Simulation summary

Au1 Zn1 Zr6 in Pm-3 was studied in PET-OMat-S (machine-learned potential), where its volume equals 21 Å^3/atom. columbium (Nb) (-0.8% biaxial strain parallel to (110)) was studied in HSE, where its volume equals 18 Å^3/atom. As measured, unstrained Nb (Im-3m) has a volume of 18.56 Å³/atom (diffraction). Y2As in P4/nmm was studied in r²SCAN, where its volume equals 25 Å^3/atom. As4 Cu4 Y3 in Immm was studied in r²SCAN+rVV10, where its volume equals 18 Å^3/atom.